Y2Si3As4O3 [P-421m] / SevenNet-0 (machine-learned potential) / elastic constant C44: 18.48 GPa / Poisson's ratio (Hill average): 0.366 / longitudinal speed of sound in a polycrystal: 4.417 km/s / transverse speed of sound in a polycrystal: 2.030 km/s / elastic Debye temperature: 248.3 K
WSe2 (tungsten diselenide), sheet / revPBE / electron affinity: 3.51 eV
MgZnO2 [C2/m], on the lattice of MgMnO2 / GGA-PBEsol / electron effective mass: 0.25 electron masses
Sn4Pd [Ccce] / r²SCAN / formation energy: -0.17 eV per atom; vs expt.: formation enthalpy = -135 kJ/mol
Ga3AsSb2 [Cc], P1 order / PET-MAD-S 1.6 (machine-learned potential) / volume: 26.7 Å³ per atom
Mg2SiO4 (magnesium orthosilicate) [P-3m1], ε_biax = -3% in the (10-10) plane / HSE06+D3(BJ) / calculated smallest direct gap: 6.855 eV; vs expt.: unstrained Mg2SiO4 (forsterite, olivine, Pnma): band gap = 8.8 eV (approximate)
MoTiSi4 [Amm2], ε_biax = -2.4% in the (100) plane / GGA-PBEsol / volume: 13.7 Å³ per atom
W3Mo5N8 [C2/m] / r²SCAN (remark: doubtful: the cells may differ in a second way, such as a distortion that only some of them made, so their differences needn't come from the stated change) / volume: 10.0 Å³ per atom
Mo3NbS8 [Pm] / PET-OMat-S (machine-learned potential) (remark: doubtful: it includes the strain energy of another functional's geometry) / formation energy: -0.72 eV per atom
GaY3N4 [R-3m], lattice parameters set to Y3ScN4 values / r²SCAN / mean distance to the nearest neighbour: 2.384 Å / mean distance from the Ga site to its 6 nearest neighbours: 2.299 Å
ordered Ta0.8Nb0.2C [I4/mmm] / GGA-PBE / formation energy: -0.66 eV per atom
Si2N2O [Cmc21], +3% uniaxial strain along [010], other dimensions held / GGA-PBE / mean distance to the nearest neighbour: 1.682 Å / shortest distance from Si to its first shell of neighbours: 1.643 Å / longest distance from Si to its first shell of neighbours: 1.760 Å
SnC (tin carbide) [P63mc] / CHGNet 0.3.0 (machine-learned potential) / volume: 16.5 Å³ per atom
Au (gold) [Fm-3m] / LDA / bulk modulus: 193 GPa; vs expt.: bulk modulus = 173.2 GPa (300 K)
InAuMn2 [P4/mmm], +2% biaxial (110) strain at constant perpendicular cell length / GGA-PBE / mean distance to the nearest neighbour: 2.792 Å / shortest distance from In to its first shell of neighbours: 2.928 Å / longest distance from In to its first shell of neighbours: 3.019 Å
SnSi2O6 [C222] / AM05 (remark: doubtful: it includes the strain energy of another functional's geometry) / formation energy: -2.08 eV per atom
RbYCr2O6 [P4/mmm], -1.2% uniaxial strain along [100] / MACE-MPA-0 (machine-learned potential) / volume: 11.6 Å³ per atom
Sc2MnS4Cl2 [I4/mmm], +1.5% shear strain between [110] and [001] / GGA-PBE / density of states within about 0.2 eV of the Fermi level: 0.529 states/eV per atom / largest spin moment on one atom: 3.283 μB / energy relative to the unstrained cell: 0.120 meV/atom / shear stress: 0.117 GPa
PdPtFe2 [Pmmm] / SevenNet-0 (machine-learned potential) (remark: without LO-TO splitting) / highest zone-center phonon: 178 cm⁻¹
ReMoSe4 [Cm] / r2SCAN+D3(BJ) / density of states within about 0.2 eV of the Fermi level: 0.445 states/eV per atom
SnZrSSe3 [P3m1], ε_biax = +2% in the (0001) plane / HSE / calculated smallest direct gap: 1.666 eV
ordered GeS0.5Se0.5 [P4/mmm] / optB88-vdW / lowest optical phonon at the zone centre (negative if imaginary): -137.3 cm⁻¹
B3 beryllium selenide, +2% axial strain along [110] at fixed cross-section / GGA-PBEsol / mean distance to the nearest neighbour: 2.230 Å / shortest distance from Be to its first shell of neighbours: 2.230 Å / longest distance from Be to its first shell of neighbours: 2.247 Å
ordered InGa0.5Al0.5O3 [R3] / MACE-MPA-0 (machine-learned potential) (remark: without LO-TO splitting) / highest zone-center phonon: 631 cm⁻¹